crystal & space group & case & functional & remark & result \\
\hline
tetragonal YAu$_6$Si$_2$ & P4/mmm & - & DFT-r2SCAN & - & shear modulus 24 GPa; Young's modulus 69 GPa \\
(110)-oriented tetragonal Ti$_2$Ta$_3$Mo$_4$ surface & I4/mmm & - & DFT (LDA) & - & work function 4.88 eV \\
orthorhombic Ba$_2$SiS$_4$ & Pnma & - & DFT-HSE06 & - & calculated band gap 4.08 eV \\
ErTa2N4 & Cmcm & - & DFT-r2SCAN & - & volume 11.5 Å³/atom \\
Nb2W3Mo2 & R-3m & (11-20) surface & DFT-r2SCAN & - & work function 4.60 eV \\
AuSiP & R3m & (10-11) surface & DFT-r2SCAN & may be polar & surface energy 1.14 J/m2 \\
hexagonal ScPdSn & P$\bar{6}$2c & - & DFT-r2SCAN & - & shear modulus 55 GPa; Young's modulus 141 GPa \\
hexagonal Cd$_2$Ti$_3$O$_8$ & P6$_3$mc & - & DFT-r2SCAN & - & energy of formation -2.67 eV/atom \\
monoclinic ScNb$_3$O$_9$ & C2/c & - & DFT-HSE06 & - & calculated band gap 5.20 eV \\
TaAl2 & Pnma & (013) surface & the study of adsorption in HSE06+D4 (starting from r2SCAN's structures) & - & adsorption energy of H by HSE06+D4 -0.89 eV \\
Zr3SiO8 & I-42m & - & DFT-r2SCAN & - & static permittivity 21.1 \\
wurtzite-derived Zn$_2$PN$_3$ & - & - & a hybrid's calculation of manganese's light (HSE06 ΔSCF on r2SCAN+U's structure, scaled to measurement) & - & energy of Mn²⁺'s emission 1.878 eV \\
triclinic Gd$_8$Lu$_7$GaO$_{24}$ & P$\bar{1}$ & - & DFT-r2SCAN & - & shear modulus 72 GPa; Young's modulus 189 GPa \\
(10$\bar{1}$2)-oriented hexagonal EuYIn surface & P6$_3$/mmc & - & DFT-r2SCAN & - & surface energy 0.86 J/m2 \\
(101)-oriented orthorhombic ScRhGe surface & Pnma & - & DFT-r2SCAN & - & adsorption energy of whole CH4 in r2SCAN -0.24 eV \\
G-phase Hf$_6$Co$_{16}$Ge$_7$ & - & - & r2SCAN+rVV10 & - & volume 13.0 Å³/atom \\
orthorhombic Mg$_3$PdCu & Cmcm & compare: mixture & PBEsol against the same mixture relaxed again & - & energy in PBEsol above the mixture of its competing phases 45 meV per atom \\
orthorhombic RuGa$_2$ & Fddd & - & DFT-r2SCAN & - & energy of the cheapest swap of two unlike atoms 4.21 eV \\
cubic Cs$_2$TaI$_6$ & Fm$\bar{3}$m & - & r2SCAN+rVV10 & - & volume 42.0 Å³/atom \\
B19 WIr & Pmma & (111) surface & DFT-r2SCAN & - & work function 4.94 eV \\
(20$\bar{2}$1)-oriented hexagonal Mg$_{15}$Al surface & P$\bar{6}$m2 & - & DFT-r2SCAN & - & surface energy 0.72 J/m2 \\
(110)-oriented orthorhombic Sc$_3$IrO surface & Cmcm & - & r2SCAN+rVV10 & - & surface energy 1.60 J/m2 \\
triclinic Sb$_8$Se$_9$S$_3$ & P$\bar{1}$ & Li interstitial (Li$_{\mathrm{i}}$) & r2SCAN+rVV10, against HSE06's band edges & - & defect's donor level, below the conduction-band bottom 0.18 eV; defect's acceptor level, above the valence-band top 1.31 eV; defect's deepest level, from the nearer band edge 0.18 eV \\
rhombohedral Hf$_5$Sn$_2$C$_3$ & R$\bar{3}$m & - & DFT-r2SCAN & - & volume 16.4 Å³/atom \\
tetragonal NaInTe$_2$ & I$\bar{4}$2d & - & DFT-HSE06 & - & calculated band gap 2.10 eV \\
(010)-oriented orthorhombic Sc$_4$As$_3$Te surface & Cmmm & - & RPBE & - & adsorption energy of N by RPBE 0.76 eV \\
monoclinic As$_2$Te$_2$Se & C2/m & - & r2SCAN+D4 & - & energy of formation -0.05 eV/atom \\
(10$\bar{1}$4)-oriented rhombohedral ScZrN$_2$ surface & R$\bar{3}$m & sites: 2 & RPA, on RPBE's structures & - & adsorption energy of CO in the RPA -0.33 eV \\
(211)-oriented cubic Ba$_3$GaO surface & Pm$\bar{3}$m & - & DFT-r2SCAN & - & work function 2.22 eV \\
orthorhombic Tl$_2$CuNbS$_4$ & Fddd & - & DFT-r2SCAN & - & volume 26.3 Å³/atom \\
(011)-oriented orthorhombic Bi$_3$TaO$_7$ surface & C222$_1$ & - & DFT-r2SCAN & - & surface energy 0.57 J/m2 \\
triclinic Na$_6$U$_2$Mo$_4$O$_{21}$ & P$\bar{1}$ & - & DFT-r2SCAN & - & net moment 0.00 μB/atom \\